Calculated properties

Measurements on In0.5Ga0.5N (alloy, wurtzite, P63mc) find a band gap of 1.75 eV (film, 295 K, optical absorption). HSE06 gives ordered In0.5Ga0.5N [P-4m2] (-1% biaxial strain in the (100) plane) a calculated VBM–CBM gap of 1.41 eV.

rVV10 predicts that CdI2-type SiS2 (+3% biaxial strain in the (0001) plane) has a calculated VBM–CBM gap of 0.88 eV.

DD-r²SCANH gives TaAlSeCl4 [C2] a calculated VBM–CBM gap of 1.88 eV.

TM predicts that WPd3 [I4/mmm] (+1% uniaxial strain along [110]) has a calculated VBM–CBM gap of 0.00 eV.

evGW0@r²SCAN predicts that MgZrIrAl [F-43m] has a calculated VBM–CBM gap of 1.49 eV.

B1WC gives Be4ZnSe5 [R3m] a calculated VBM–CBM gap of 3.07 eV.

WC gives Cs2LiGaCl6 [P-3m1] a calculated VBM–CBM gap of 3.40 eV.

PBEsol gives TiVTa6 [P4/mmm] a calculated VBM–CBM gap of 0.00 eV.

r²SCAN+rVV10 gives Cd2PbZnSTe3 [Amm2] (on the lattice of Cd2HgZnSTe3) a calculated VBM–CBM gap of 0.00 eV.

WC gives AlGaAsSb [Cc] a calculated VBM–CBM gap of 0.81 eV.

HSE06 predicts that Y2ScAlO6 [R-3] has a calculated VBM–CBM gap of 6.12 eV.

optB88-vdW gives W2VSi2C5 [P3m1] a calculated VBM–CBM gap of 0.00 eV.

OFR2 predicts that CaWO4 [I41/a] (-1.5% uniaxial strain along [001]) has a calculated VBM–CBM gap of 4.02 eV.

OFR2 predicts that Mg2Pd3Sn [P-3m1] has a calculated VBM–CBM gap of 0.00 eV.

WC+SOC predicts that Ir2PdZn4 [I4/mmm] has a calculated VBM–CBM gap of 0.00 eV.

LDA gives InAl2P2Sb [P3m1] (+3.6% biaxial strain in the (0001) plane) a calculated VBM–CBM gap of 0.00 eV.

HSE06 predicts that Ti2Mo2Cu [I4/mmm] has a calculated VBM–CBM gap of 0.00 eV.

PBEsol gives K2GaF5 [P4/mmm] (on the lattice of K2AlF5) a calculated VBM–CBM gap of 5.99 eV.

HSE06 predicts that In2AsN [P4/mmm] has a calculated VBM–CBM gap of 0.00 eV.

r²SCAN+D3(BJ)+SOC predicts that ordered Si0.5Sn0.5 [P63mc] (-1% biaxial strain in the (0001) plane) has a calculated VBM–CBM gap of 0.55 eV.

rev-vdW-DF2 gives ordered PtSe0.5S0.5 [Fmmm] (-2.25% uniaxial strain along [100]) a calculated VBM–CBM gap of 0.00 eV.

SCAN0 predicts that LaInTe2 [R3m] (-2% uniaxial strain along [11-20]) has a calculated VBM–CBM gap of 1.61 eV.

Measurements on Li2PbGeS4 (I-42m) find a band gap of 2.41 eV. HSE06 gives Li2PbGeS4 [I-42m] a calculated VBM–CBM gap of 3.05 eV.

HSEsol predicts that Ba2TiCuN [P4/mmm] has a calculated VBM–CBM gap of 0.00 eV.

HSE06 gives GaB3Sb3As [Pmm2] a calculated VBM–CBM gap of 0.91 eV.

HISS predicts that Zr4RuCu [Cmmm] (+0.5% biaxial strain in the (100) plane) has a calculated VBM–CBM gap of 0.00 eV.

HISS gives BaGeO3 [R-3] (+0.5% biaxial strain in the (11-20) plane) a calculated VBM–CBM gap of 5.97 eV.

HSE06+D3(BJ) gives Bi3SbS3Te3 [Pm] (-0.8% uniaxial strain along [010]) a calculated VBM–CBM gap of 0.85 eV.

HSE06 gives CaBrF [F-43m] a calculated VBM–CBM gap of 6.92 eV.

HSE06 gives MgCdSi2P4 [I-4] (+2.4% biaxial strain in the (001) plane, other dimensions held) a calculated VBM–CBM gap of 2.08 eV.

HSE06 gives CsWBr6 [R-3m] (+4.5% biaxial strain in the (0001) plane) a calculated VBM–CBM gap of 0.00 eV.

HISS gives SrMn2Sb2 [P-3m1] (+2% biaxial strain in the (0001) plane, other dimensions held) (remark: not the ground state; doubtful: it relaxed to a cell whose proportions differ from the given one's by over 8%) a calculated VBM–CBM gap of 0.54 eV.